Computed values

GGA-PBEsol run on caesium carbonate (Cs2CO3) (P21/c, no. 14) finished: lattice constant a = 6.113 Å, lattice constant b = 10.316 Å, lattice constant c = 7.999 Å, cell angle β = 96.12 degrees
r2SCAN meta-GGA run on brucite (magnesium dihydroxide) finished: elastic constant C33 = 63.8 GPa, elastic constant C44 = 27.6 GPa, elastic constant C66 = 61.4 GPa [lab value: C33 = 46.3 GPa (brucite, trigonal, single crystal, 300 K, Brillouin scattering), C44 = 21.7 GPa (brucite, trigonal, single crystal, 300 K, Brillouin scattering)]
B3LYP run on A15 vanadium-gallium finished: lattice constant a = 4.921 Å [lab value: a = 4.816 Å (A15)]
r²SCAN0 run on C14 HfAl2 (P63/mmc, no. 194) finished: lattice constant a = 5.235 Å, lattice constant c = 8.614 Å [lab value: a = 5.244 Å (MgZn2 type (C14))]
MS2 run on clausthalite (lead(II) selenide) (remark: without LO-TO splitting) finished: highest zone-center phonon frequency = 48 cm⁻¹ [lab value: zone-centre TO phonon = 44 cm⁻¹ (NaCl type, 77 K)]
rVV10 run on Pd3Si (Pnma) finished: lattice constant a = 5.915 Å, lattice constant b = 7.671 Å, lattice constant c = 5.357 Å [lab value: a = 5.735, b = 7.555, c = 5.26 Å (diffraction, on the paper's own axes)]
HSE06 hybrid DFT run on sodium lutetium sulfide (NaLuS2) (R-3m, no. 166) finished: volume = 22 Å³ per atom [lab value: volume = 21.49 Å³/atom (293 K, diffraction)]
GGA-PBEsol run on K2Ce(PO4)2 (I41/amd, no. 141) finished: lattice constant a = 6.842 Å, lattice constant c = 17.758 Å [lab value: a = 7.032, c = 16.68 Å (diffraction)]
BLYP run on Cs2Hg6S7 (cesium mercury sulfide) (P42nm, no. 102) finished: computed band gap = 0.4 eV [lab value: band gap = 1.61 eV]
r²SCAN+D4 run on manganese bismuth telluride (Bi2MnTe4) (R-3m, no. 166) (remark: in its own antiferromagnetic order) finished: net magnetic moment = 0.0 μB per atom
AM05, Reuss's bound, as under hydrostatic pressure run on buetschliite (K2Ca(CO3)2) finished: bulk modulus = 36 GPa [lab value: bulk modulus = 46.9 GPa (single crystal, 295 K, single-crystal and powder synchrotron XRD in a diamond anvil cell)]
r2SCAN meta-GGA run on Pb4V2O4(Se2O5)(SeO3)4 (Fdd2, no. 43) finished: cohesive energy = 4.23 eV per atom
SCAN run on scheelite-type hafnium germanate finished: isotropic shear modulus = 106 GPa, isotropic Young's modulus = 277 GPa, isotropic Poisson's ratio = 0.312, elastic constant C11 = 456 GPa, elastic constant C12 = 189 GPa, elastic constant C13 = 149 GPa
optB88-vdW run on Nd3Te4 (neodymium telluride) (I-43d, no. 220) finished: lattice constant a = 9.548 Å [lab value: a = 9.43 Å (Th3P4 type)]
PBE0 run on scheelite-type lead(II) molybdate finished: highest phonon at Γ with LO-TO splitting = 923 cm⁻¹
revPBE+D3 run on rocksalt zirconium mononitride (Fm-3m, no. 225) finished: bulk modulus = 267 GPa [lab value: bulk modulus = 248 GPa]
DFT-LDA run on A15 Zr3Au (Pm-3n, no. 223) finished: lattice constant a = 5.401 Å [lab value: a = 5.482 Å (A15)]
SCAN run on intermetallic CeRhIn5 (P4/mmm, no. 123) finished: formation energy = -0.6 eV per atom
optB86b-vdW run on Na7Co2O6 (sodium cobalt oxide) (C2/c, no. 15) (remark: in its own antiferromagnetic order) finished: net magnetic moment = 0.0 μB per atom
RPBE run on intermetallic GdPd3 (Pm-3m, no. 221) finished: volume = 18 Å³ per atom [lab value: volume = 16.98 Å³/atom (diffraction)]
vdW-DF-cx run on fluorite cerium(IV) oxide finished: elastic constant C33 = 348 GPa, elastic constant C44 = 57.8 GPa, elastic constant C66 = 57.8 GPa [lab value: C44 = 60 GPa (fluorite, single crystal, 298 K)]
HSE06+D3 run on B2 PdAl (Pm-3m, no. 221) finished: formation energy = -1.1 eV per atom [lab value: PdAl (phase not stated): formation enthalpy = -185 kJ/mol]
r2SCAN meta-GGA run on strontium bismuth niobium oxide (SrBi2Nb2O9) (Cmc21, no. 36) (remark: the highest of several in any direction) finished: LO phonon at Γ = 885 cm⁻¹
GGA-PBEsol run on Na2MnGe2Se6 (I4/mcm, no. 140) (remark: in its own antiferromagnetic order) finished: net magnetic moment = 0.0 μB per atom